DFT results

Crystal & Symmetry & Case & measured & Theory & Remark & Result \\
\hline
Ti4Pt2Si3Ge & Amm2 & - & - & PBEsol+DMFT & - & largest lasting moment of a d shell in the paramagnet 0.174 μB; largest instantaneous moment of a d shell 1.655 μB; mass enhancement of the quasiparticles 1.198 \\
MnNi$_8$Cu$_2$ & C2/m, monoclinic & - & - & HSE06 & - & density of states within about 0.4 eV of the Fermi level 0.288 states/eV per atom; spin polarisation near the Fermi level -24.93 %; largest spin moment on one atom 3.920 μB \\
AlCuSSe & C2/m, monoclinic & - & - & HSE06 & - & formation energy -0.75 eV/atom \\
SnS & P2$_1$/m, monoclinic & - & SnS (Pnma): volume 24.31 Å³/atom (diffraction) & PET-MAD-S 1.6 (machine-learned potential) & - & volume 25.1 Å³/atom \\
Co$_4$IrPtNi$_2$Al$_8$ & Fmm2, orthorhombic & using the Ru$_4$IrPtNi$_2$Al$_8$ cell parameters & - & LDA & - & net magnetic moment 0.08 μB/atom \\
Ga$_2$Al$_4$P$_3$As$_3$ & Pm, monoclinic & - & - & HSE06@PBE & - & computed smallest direct gap 2.064 eV \\
CoPdSi$_2$ & P2$_1$, monoclinic & - & - & WC & - & density of states within about 0.2 eV of the Fermi level 0.431 states/eV per atom \\
C4H10N4O2 & P21/c & - & - & HSE06+D3 & - & computed smallest direct gap 5.905 eV \\
Ru2CoNiSi4 & Cmmm & - & - & r2SCAN & - & formation energy -0.35 eV/atom \\
SbS$_2$H & R3m, rhombohedral & - & - & EV93 & - & density of states within about 0.2 eV of the Fermi level 0.635 states/eV per atom; mean Fermi velocity 4.155 10⁵ m/s \\
ordered Cd$_{0.25}$Hg$_{0.5}$Zn$_{0.25}$Te & I$\bar{4}$, tetragonal & - & - & r2SCAN & - & volume 33.4 Å³/atom \\
Rb$_2$MoOCl$_5$ & I4mm, tetragonal & +2% biaxial strain in (110), no Poisson relaxation & - & mBJ & - & net magnetic moment 0.11 μB/atom \\
PdN$_2$F$_{14}$ & I4/m, tetragonal & +4.5% biaxial strain in (001), no Poisson relaxation & - & LDA & - & energy relative to the unstrained cell 11.61 meV/atom; mean in-plane stress, positive in tension 3.492 GPa \\
In$_5$Sn$_2$ & C2/m, monoclinic & uniaxial [100] strain of +1.5% & - & MACE-MPA-0 (machine-learned potential) & - & energy relative to the unstrained cell 0.133 meV/atom; uniaxial stress, positive in tension 0.088 GPa \\
Cd$_2$Pb$_3$Sn$_3$S$_8$ & Pmm2, orthorhombic & - & - & r2SCAN0 & - & computed band gap 0.86 eV \\
CaCo$_2$Ge$_2$ & I4/mmm, tetragonal & using the CaCo$_2$Sn$_2$ cell parameters & - & r2SCAN & - & computed band gap 0.00 eV \\
Sc$_5$Co$_4$Sb & P4/mmm, tetragonal & ferromagnetic & - & r2SCAN & doubtful & formation energy -0.38 eV/atom \\
W2Ir3Ni3 & P-6m2 & - & - & SevenNet-l3i5 (machine-learned potential) & without LO-TO splitting & highest zone-center phonon frequency 242 cm-1 \\
ordered Ba$_{0.5}$Sr$_{0.5}$RhO$_3$ & P3m1, trigonal & - & - & SevenNet-l3i5 (machine-learned potential) & - & bulk modulus 57 GPa \\
V$_3$Co$_2$Ga$_3$ & P$\bar{6}$2m, hexagonal & - & - & PBEsol & - & computed band gap 0.00 eV \\
YCuO$_3$ & Pm$\bar{3}$m, cubic & - & - & PBEsol & - & formation energy -1.94 eV/atom \\
Pd$_2$Ga & C2/m, monoclinic & - & - & optB86b-vdW & - & density of states within about 0.2 eV of the Fermi level 0.293 states/eV per atom \\
NbPt$_3$ & Pm$\bar{3}$m, cubic & - & - & optB88-vdW & - & bulk modulus 252 GPa \\
LaIrSbO6 & P312 & - & - & SevenNet-l3i5 (machine-learned potential) & - & shear modulus (Hill average) 42.24 GPa; Young's modulus (Hill average) 115.1 GPa; elastic constant C11 213.0 GPa; elastic constant C12 130.8 GPa; elastic constant C13 106.4 GPa; elastic constant C33 165.7 GPa \\
Zr$_2$V$_2$C$_3$N & R$\bar{3}$m, rhombohedral & - & - & vdW-DF2 & - & volume 11.4 Å³/atom \\
Mn$_4$FeRu$_3$Ni$_4$Ga$_4$ & P$\bar{4}$3m, cubic & +1.5% strain along the [111] axis, no transverse cell relaxation & - & HSE06 & - & net magnetic moment 1.23 μB/atom \\
Zr$_2$Co$_2$Li & Immm, orthorhombic & - & - & PET-OMat-S (machine-learned potential) & - & formation energy -0.17 eV/atom \\
Ni2CuSn & Fm-3m & at 4 GPa & Ni2CuSn (Fm-3m) at ambient pressure: volume 13.05 Å³/atom (diffraction) & rSCAN & - & volume 12.7 Å³/atom \\
Ga$_2$B$_3$N$_3$P$_2$ & I$\bar{4}$m2, tetragonal & under an applied pressure of 3 GPa & - & PBEsol & doubtful & density of states within about 0.2 eV of the Fermi level 0.251 states/eV per atom \\
KrF$_3$ & P2$_1$/c, monoclinic & under an applied pressure of 1.5 GPa & - & G0W0+BSE & - & binding energy of the lowest direct exciton 3.478 eV; energy of the lowest bright exciton 4.896 eV; refractive index at 589 nm with excitons 1.685 \\
chalcopyrite AgAlTe$_2$ & - & (100)-plane biaxial strain: +1.5% & unstrained AgAlTe2 (chalcopyrite, I-42d): band gap 2.35 eV & HSEsol & - & computed smallest direct gap 1.929 eV \\
VPd5 & Cmmm & - & - & PET-OMat-S (machine-learned potential) & - & formation energy -0.23 eV/atom \\